Ni<sub>3</sub>Ge<sub>2</sub>O<sub>5</sub>(OH)<sub>4</sub> [P31m, no. 157] by r2SCAN+U+rVV10 => bandgap pressure coefficient α<sub>P</sub> -44.4 meV/GPa, theoretical band gap volume deformation potential 3.02 eV, theoretical derivative of the smallest direct gap with respect to ln V 3.02 eV, fractional change in magnetic moment per fractional change in volume -0.01, bulk modulus B 67.9 GPa
KSbP<sub>2</sub>Se<sub>6</sub> [P2<sub>1</sub>, no. 4] by r2SCAN+rVV10 => bandgap pressure coefficient α<sub>P</sub> -61.0 meV/GPa, theoretical band gap volume deformation potential 1.11 eV, theoretical derivative of the smallest direct gap with respect to ln V 0.77 eV, bulk modulus B 18.3 GPa
perovskite dysprosium manganite by r2SCAN+U (remark: 4f levels left out; 4f moments left out) => bandgap pressure coefficient α<sub>P</sub> -26.3 meV/GPa, theoretical band gap volume deformation potential 4.61 eV, theoretical derivative of the smallest direct gap with respect to ln V 4.60 eV, fractional change in magnetic moment per fractional change in volume 0.16, bulk modulus B 175 GPa; vs expt.: bulk modulus 170 GPa (orthorhombic perovskite, 300 K, synchrotron powder XRD in diamond anvil cell)
TmPS [Pnma, no. 62] by r²SCAN (remark: 4f levels left out) => bandgap pressure coefficient α<sub>P</sub> -69.8 meV/GPa, theoretical band gap volume deformation potential 6.35 eV, theoretical derivative of the smallest direct gap with respect to ln V 6.28 eV, bulk modulus B 90.9 GPa
CsSmMnSe3 [Cmcm] by r2SCAN+rVV10 (remark: 4f levels left out; 4f moments left out) => bandgap pressure coefficient α<sub>P</sub> -43.2 meV/GPa, theoretical band gap volume deformation potential 1.10 eV, theoretical derivative of the smallest direct gap with respect to ln V 1.12 eV, fractional change in magnetic moment per fractional change in volume 0.05, bulk modulus B 25.5 GPa
C<sub>12</sub>H<sub>18</sub>O<sub>4</sub> [Cc, no. 9] by r2SCAN+rVV10 => bandgap pressure coefficient α<sub>P</sub> -59.3 meV/GPa, theoretical band gap volume deformation potential 0.74 eV, theoretical derivative of the smallest direct gap with respect to ln V 0.74 eV, bulk modulus B 12.4 GPa
Cs<sub>2</sub>Se<sub>5</sub> [P2<sub>1</sub>2<sub>1</sub>2<sub>1</sub>, no. 19] by r2SCAN+rVV10 => bandgap pressure coefficient α<sub>P</sub> -51.4 meV/GPa, theoretical band gap volume deformation potential 0.72 eV, theoretical derivative of the smallest direct gap with respect to ln V 0.72 eV, bulk modulus B 13.9 GPa
FeZrTaO6 [P42nm] by r2SCAN+U => bandgap pressure coefficient α<sub>P</sub> 18.8 meV/GPa, theoretical band gap volume deformation potential -4.01 eV, theoretical derivative of the smallest direct gap with respect to ln V -4.23 eV, fractional change in magnetic moment per fractional change in volume 0.07, bulk modulus B 214 GPa
Ca<sub>3</sub>As<sub>2</sub> (calcium arsenide) [R-3c, no. 167] by r2SCAN+rVV10 => bandgap pressure coefficient α<sub>P</sub> 75.6 meV/GPa, theoretical band gap volume deformation potential -3.03 eV, theoretical derivative of the smallest direct gap with respect to ln V -3.03 eV, bulk modulus B 40.1 GPa
KCa<sub>12</sub>Si<sub>4</sub>O<sub>18</sub>(SO<sub>4</sub>)<sub>2</sub>F [R-3m, no. 166] by r²SCAN => bandgap pressure coefficient α<sub>P</sub> 38.4 meV/GPa, theoretical band gap volume deformation potential -3.49 eV, theoretical derivative of the smallest direct gap with respect to ln V -3.43 eV, bulk modulus B 91.1 GPa
BiZn<sub>2</sub>VO<sub>6</sub> [P-1, no. 2] by r²SCAN => bandgap pressure coefficient α<sub>P</sub> -41.8 meV/GPa, theoretical band gap volume deformation potential 3.37 eV, theoretical derivative of the smallest direct gap with respect to ln V 3.53 eV, bulk modulus B 80.7 GPa
MgCrF<sub>6</sub> [R-3, no. 148] by r2SCAN+U => bandgap pressure coefficient α<sub>P</sub> 0.8 meV/GPa, theoretical band gap volume deformation potential -0.02 eV, theoretical derivative of the smallest direct gap with respect to ln V 0.43 eV, fractional change in magnetic moment per fractional change in volume 0.00, bulk modulus B 24.1 GPa